First-principles data

Compound	Symmetry	Case	Theory	Theoretical lowest direct band-gap energy E_dir [eV]	measured
ZnSO4	F-43m	-	HSE06@PBE	6.468	-
ZrO₂	P4₂/nmc	+0.5% [001] uniaxial strain	GW (G₀W₀@LDA)	5.868	ZrO2 (tetragonal, P42/nmc): smallest direct gap = 5.87 eV (film, nanostructure, 5 nm layers in Al2O3 nanolaminate, Al2O3 absorption subtracted, optical transmission and reflection)
Y₃InAlN₅	Cm	-	mBJ	2.873	-
SrZrO₂I₂	P4mm	-	r2SCAN	2.550	-
GaAl₃B₂N₆	P3m1	under an applied pressure of 8 GPa	PBEsol	3.730	-
Cu2O	Pn-3m	-	HSE06+D3(BJ)	2.125	band gap = 2.17 eV (cuprite, single crystal, 1.2 K, optical absorption)
Sr₂HfZrO₆	P4/mmm	under an applied pressure of 10 GPa	RPBE	3.820	-
Tl₂ZnTiS₄	C2/m	-	GLLB-SC	1.054	-